Simulation summary

Cu2ZrGa (space group Fm-3m), spin-orbit: if heavy; isotropic Eliashberg theory in r2SCAN; superconducting temperature by isotropic Eliashberg theory 0.6 K
α-TiCr2; isotropic Eliashberg theory in r2SCAN; superconducting temperature by isotropic Eliashberg theory 0.0 K
L12 MgAg3; isotropic Eliashberg theory in r2SCAN; superconducting temperature by isotropic Eliashberg theory 0.0 K
Ni2PdSi4 (space group C2/m), spin-orbit: if heavy; isotropic Eliashberg theory in r2SCAN; superconducting temperature by isotropic Eliashberg theory 0.0 K
Hf4GaSi (space group P4/mcc); isotropic Eliashberg theory in PBEsol; superconducting temperature by isotropic Eliashberg theory 0.1 K
Ta2Te (space group P4/nmm); isotropic Eliashberg theory in PBEsol; superconducting temperature by isotropic Eliashberg theory 6.2 K
Zr4CN3 (space group R-3m); isotropic Eliashberg theory in r2SCAN; superconducting temperature by isotropic Eliashberg theory 7.8 K
Al5Si (space group P4/mmm); isotropic Eliashberg theory in PBEsol; superconducting temperature by isotropic Eliashberg theory 5.9 K
AgCd5 (space group Cm); isotropic Eliashberg theory in r2SCAN; superconducting temperature by isotropic Eliashberg theory 0.0 K
Sc5N4 (space group R-3m); isotropic Eliashberg theory in r2SCAN; superconducting temperature by isotropic Eliashberg theory 0.0 K
HfZrO (space group P21/c); isotropic Eliashberg theory in r2SCAN; superconducting temperature by isotropic Eliashberg theory 0.0 K
Hf3ZrO (space group C2/m); isotropic Eliashberg theory in r2SCAN; superconducting temperature by isotropic Eliashberg theory 0.0 K
Ba3Nb2S7 (space group I4/mmm); isotropic Eliashberg theory in PBEsol; superconducting temperature by isotropic Eliashberg theory 0.0 K
Tc2Si (space group Pnma), spin-orbit: if heavy; isotropic Eliashberg theory in r2SCAN; superconducting temperature by isotropic Eliashberg theory 7.3 K
Nb6GaC4 (space group Cmcm); isotropic Eliashberg theory in PBEsol; superconducting temperature by isotropic Eliashberg theory 1.4 K
Er3Ni2Ga4 (space group P-6); isotropic Eliashberg theory in PBEsol; superconducting temperature by isotropic Eliashberg theory 0.1 K
Sr2CuGeSi2 (space group Pmm2), spin-orbit: if heavy; isotropic Eliashberg theory in r2SCAN; superconducting temperature by isotropic Eliashberg theory 0.1 K
RhHgTl3 (space group C2/m); isotropic Eliashberg theory in PBEsol; superconducting temperature by isotropic Eliashberg theory 1.1 K
Ti4TaN4 (space group I4/m); isotropic Eliashberg theory in r2SCAN; superconducting temperature by isotropic Eliashberg theory 2.1 K
YHf2N3 (space group P-3m1); isotropic Eliashberg theory in r2SCAN; superconducting temperature by isotropic Eliashberg theory 4.4 K
LiSn3Se4 (space group I4/mmm); isotropic Eliashberg theory in PBEsol; superconducting temperature by isotropic Eliashberg theory 5.5 K
Ti4C3O (space group R-3m); isotropic Eliashberg theory in r2SCAN; superconducting temperature by isotropic Eliashberg theory 6.6 K
Mo3Al2Si4 (space group C2); isotropic Eliashberg theory in r2SCAN; superconducting temperature by isotropic Eliashberg theory 0.6 K
V2Al3 (space group P4/m), spin-orbit: if heavy; isotropic Eliashberg theory in r2SCAN; superconducting temperature by isotropic Eliashberg theory 1.0 K
Cu3SiSe4 (space group I-42m); isotropic Eliashberg theory in r2SCAN; superconducting temperature by isotropic Eliashberg theory 0.0 K
Mg5In2 (space group Ibam); isotropic Eliashberg theory in r2SCAN; superconducting temperature by isotropic Eliashberg theory 0.1 K
MgAl2 (space group Fd-3m), spin-orbit: if heavy; isotropic Eliashberg theory in r2SCAN; superconducting temperature by isotropic Eliashberg theory 0.6 K
CaTi2N3 (space group P-3m1), spin-orbit: if heavy; isotropic Eliashberg theory in r2SCAN; superconducting temperature by isotropic Eliashberg theory 11.6 K
hcp ruthenium (space group P63/mmc); isotropic Eliashberg theory in r2SCAN; superconducting temperature by isotropic Eliashberg theory 1.4 K [observed: superconducting temperature = 0.49 K (α)]
Zr3NbC4 (space group R-3m); isotropic Eliashberg theory in r2SCAN; superconducting temperature by isotropic Eliashberg theory 5.3 K
CuAl5 (space group P4/mmm); isotropic Eliashberg theory in PBEsol; superconducting temperature by isotropic Eliashberg theory 0.5 K
orthorhombic copper(II) sulfide (space group Cmcm); isotropic Eliashberg theory in r2SCAN; superconducting temperature by isotropic Eliashberg theory 0.0 K [observed: superconducting temperature = 1.6 K]